LiScAuTl [F$\bar{4}$3m]
functional: LDA
volume: 17 Å³/atom

GaAl$_{3}$N$_{3}$As [P3m1], (0001) plane strained biaxially by -1.6%
functional: LDA
volume: 13 Å³/atom

ZnZrO$_{3}$ [R$\bar{3}$]
functional: r2SCAN+rVV10
volume: 12 Å³/atom

Eu$_{2}$PdPtGe$_{6}$ [Amm2]
functional: PBEsol
volume: 20 Å³/atom

Rb$_{2}$Mg$_{2}$AsSb [P4mm]
functional: PBEsol
volume: 31 Å³/atom

Al2WMo [Fm-3m]
functional: PBEsol
volume: 15 Å³/atom

TiPt6Pd [P4/mmm], at 5 GPa
functional: LDA
volume: 14 Å³/atom

Y3Au3Ag3Al2Ga [Imm2], +3.6% uniaxial strain along [001]
functional: HSE03
volume: 20 Å³/atom

Fr$_{5}$CuO$_{2}$Se [P4/mmm]
functional: PBEsol
volume: 37 Å³/atom

Zn$_{3}$SnS$_{4}$ [P4/mmm]
functional: r²SCAN
volume: 18 Å³/atom

MgCd$_{3}$O$_{4}$ [Pmmm]
functional: r²SCAN
volume: 12 Å³/atom

Ca$_{2}$NiPd [Immm]
functional: LDA
volume: 19 Å³/atom

Ti$_{3}$C [R$\bar{3}$c]
functional: MACE-MPA-0 (machine-learned potential)
volume: 14 Å³/atom

Ti$_{2}$Ni$_{2}$GeSi [R3m]
functional: r²SCAN
volume: 14 Å³/atom

Ba$_{4}$Y$_{3}$LuO$_{10}$ [Cm]
functional: MACE-MPA-0 (machine-learned potential)
volume: 19 Å³/atom

ZrCuAg2 [I-4m2]
functional: r²SCAN
volume: 17 Å³/atom

Ba$_{2}$P [I4$_{1}$/amd]
functional: HSE06
volume: 49 Å³/atom

MoMgZn$_{2}$ [P4/mmm]
functional: PET-OMat-S (machine-learned potential)
volume: 16 Å³/atom

MoCo2 [Cmcm], at 15 GPa
functional: MACE-MPA-0 (machine-learned potential)
volume: 11 Å³/atom

pyrite-type GeN$_{2}$, 10 GPa
functional: PBEsol
volume: 8 Å³/atom

BaCu$_{2}$O$_{2}$ [I4$_{1}$/amd], 3 GPa
functional: TM
volume: 16 Å³/atom
experiment: BaCu2O2 (I41/amd) at ambient pressure: volume = 16.48 Å³/atom (diffraction)

Ta$_{4}$TiN$_{5}$ [P$\bar{6}$m2]
functional: r2SCAN+SOC
volume: 11 Å³/atom

FeB [P-6m2], +1.5% biaxial strain in the (11-20) plane
functional: MS-PBEl
volume: 8 Å³/atom
experiment: unstrained FeB (Pnma): volume = 8.23 Å³/atom (300 K, diffraction)

Li$_{2}$InGaS$_{4}$ [I$\bar{4}$], 8 GPa
functional: PET-MAD-S 1.6 (machine-learned potential)
volume: 19 Å³/atom